[GGA-PBEsol] MgZn2S2Se in P3m1: Debye temperature derived from elastic moduli = 303.3 K
[GGA-PBEsol] Pt in Fm-3m: Debye temperature derived from elastic moduli = 237.8 K; vs observed: Debye temperature 240 K (low-temperature value)
[GGA-PBE] lonsdaleite Ge (remark: doubtful): Debye temperature derived from elastic moduli = 331.9 K; vs observed: Ge (phase not stated): Debye temperature 378 K (elastic-limit (low-temperature) value, semiconducting phase)
[PET-OMat-S (machine-learned potential)] delta-WN in P-6m2: Debye temperature derived from elastic moduli = 450.2 K
[MACE-MPA-0 (machine-learned potential)] In2Al3SbAs4 in Cm: Debye temperature derived from elastic moduli = 261.7 K
[GGA-PBE] Cu3Au-type Pt3Pb: Debye temperature derived from elastic moduli = 199.5 K
[GGA-PBE] fcc Co: Debye temperature derived from elastic moduli = 503.2 K; vs observed: Debye temperature 410 K (cubic)
[LDA] cubic PbTiO3 in Pm-3m, starting from the Pm-3m structure: Debye temperature derived from elastic moduli = 512.9 K; vs observed: PbTiO3 (P4mm): Debye temperature 337 K (polycrystal, calorimetric, specific heat)
[GGA-PBE] Sc2AlN3 in P-3m1: Debye temperature derived from elastic moduli = 884.2 K
[r²SCAN] Zn2SeTe in R3m: Debye temperature derived from elastic moduli = 251.0 K
[LDA] Cs2ClI in R-3m: Debye temperature derived from elastic moduli = 118.3 K
[MACE-MPA-0 (machine-learned potential)] MgAs2O6 in Cmmm: Debye temperature derived from elastic moduli = 664.6 K